Calculations on PuB12 in Fm-3m (+3% uniaxial strain along [001]) with MACE-MPA-0 (machine-learned potential) yield a cell volume per atom of 8.2 Å^3/atom.

Calculations on AsPdRh in #129 (uniaxial strain ε = -0.8% along [100]) with LDA yield a cell volume per atom of 14.8 Å^3/atom.

With PBEsol, we obtain for AuHf₄Pt₃ in #6 a cell volume per atom of 18.6 Å^3/atom.

Calculations on ordered Sn₀.₃₇₅Ge₀.₃₁₂₅Si₀.₃₁₂₅ in #156 (+1% biaxial strain parallel to (0001)) with GFN1-xTB (tight binding) yield a cell volume per atom of 26.7 Å^3/atom.

With r²SCAN, we obtain for AuCaCdGe₂ in #119 a cell volume per atom of 21.3 Å^3/atom.

Calculations on Al₆CaEu₂Ge₆ in #162 (-3% biaxial strain parallel to (0001)) with MACE-MPA-0 (machine-learned potential) yield a cell volume per atom of 21.6 Å^3/atom.

With WC, we obtain for K₂LiP in #63 a cell volume per atom of 28.1 Å^3/atom.

Calculations on Ca4AsS2Cl in I4/mmm with HSE06 yield a cell volume per atom of 24.5 Å^3/atom.

With PBEsol, we obtain for ordered Sn₀.₄Ge₀.₃Si₀.₃ in #44 (-4.5% biaxial strain parallel to (001)) a cell volume per atom of 25.1 Å^3/atom.

Calculations on C₁₄H₄S₁₂ in #2 with r2SCAN+D3(BJ) yield a cell volume per atom of 15.1 Å^3/atom. In experiments on C14H4S12 (P-1), the volume is 15.67 Å³/atom (292 K, diffraction).

With PET-OMAD-S (machine-learned potential), we obtain for W2Ta3C5 in R-3m a cell volume per atom of 10.7 Å^3/atom.

Calculations on C₂₀H₈Cl₂Mn₂O₈S₂ in #2 with rVV10 yield a cell volume per atom of 13.0 Å^3/atom. When it is measured, the volume is 13.38 Å³/atom (133 K, diffraction).